First-principles data

BEEF-vdW, with its ensemble's spread predicts that full-Heusler Co₂VGa has an E_form of -0.27 eV atom⁻¹. As measured, Co2VGa (Fm-3m) has a formation enthalpy of -113 kJ/mol, or -0.294 eV per atom (at 298 K, by direct synthesis calorimetry).
B3LYP predicts that cubic GaV₄Se₈ has a spin contribution to the V magnetic moment of 1.82 Bohr magnetons.
B3LYP gives alpha-dibismuth trimolybdenum dodecaoxide a static ε_r of 21.3. Experiment gives it a static permittivity of 19 (ceramic, at microwave frequency).
PBE+D3 predicts that CuB2O4 [I-42d] has an E_form of -1.88 eV atom⁻¹.
LC-ωPBE gives NdFeO3 [Pnma] (on the r2SCAN+U structure) (remark: 4f levels left out) a calculated minimum direct energy gap of 8.88 eV. In the lab, NdFeO3 (Pnma) shows an optical gap of 2.06 eV (orthorhombic).
RPBE predicts that cubic perovskite lithium barium fluoride has an electronic part of the relative permittivity (ε_el) of 2.51.
r²SCAN+D4 gives manganese phosphorus trisulfide (MnPS₃) [C2/m] a spin contribution to the Mn magnetic moment of 4.34 Bohr magnetons. When it is measured, the ordered moment is 4.43 μB (monoclinic layered, antiferromagnetic, for Mn, neutron powder diffraction).
AM05 predicts that copper(I) azide (CuN₃) [I4₁/a] (remark: it relaxed far from the starting structure) has an E_form of 0.56 eV atom⁻¹. Experiment gives it a formation enthalpy of 66.7 kcal/mol, or 0.723 eV/atom (298 K).
DD-RSH-CAM predicts that K2S [Fm-3m] (on the r2SCAN+rVV10 structure) has a calculated bandgap energy of 4.90 eV.
rev-vdW-DF2 gives half-Heusler LuPtBi a lattice parameter a of 6.635 Å. In the lab, LuPtBi (F-43m) shows a = 6.578 Å (single crystal, X-ray diffraction).
MS2 gives IrS2 [Pnma] a calculated minimum direct energy gap of 0.93 eV. Measurements on it find an optical gap of 0.9 eV (300 K, direct).
PBE+D3 gives NiCO3 [R-3c] (remark: D3 may have made this false) a mean atomic volume of 9.0 Å^3/atom. Experiment gives NiCO3 (R-3c) a volume of 8.98 Å³/atom (diffraction).